formula, symmetry, case, method, remark, result, experiment
h-BN, No. 194, +1.5% biaxial strain in the (0001) plane, GW (G₀W₀@PBE), -, "calculated direct gap Eg,dir 4.804 eV", "BN (hexagonal (h-BN), P63/mmc): smallest direct gap = 6.4 eV (film, 300 K, photocurrent spectroscopy)"
MoRu2Al, No. 225, -, PBE, -, density 9.444 g/cm^3; mean nearest-neighbour (NN) spacing 2.648 Å; unit-cell parameter a 6.115 Å; avg. NN distance at the Mo site (8 neighbors) 2.648 Å, -
Hf2ZrS6, -, isolated sheet, HSE06@PBE, -, conduction band minimum below the vacuum level 4.8 eV, -
hcp Li, -, +1.8% shear strain between [11-20] and [1-100], MEAM (force field), without LO-TO splitting, maximum zone-center phonon frequency (no LO-TO splitting) 252 cm⁻¹, -
FeCoNi2, No. 51, -, revPBE, -, ΔEf -0.1 eV atom⁻¹, -
Pb3SnSTe3, No. 123, -, SevenNet-l3i5 (machine-learned potential), -, atomic volume 33 Å³ per atom, -
GeSb2S4, -, isolated sheet, PBE, doubtful, conduction band minimum below the vacuum level 6.0 eV, -
PbFeVO5, No. 12, -, r2SCAN, -, magnetic moment 0.0 μB per atom, -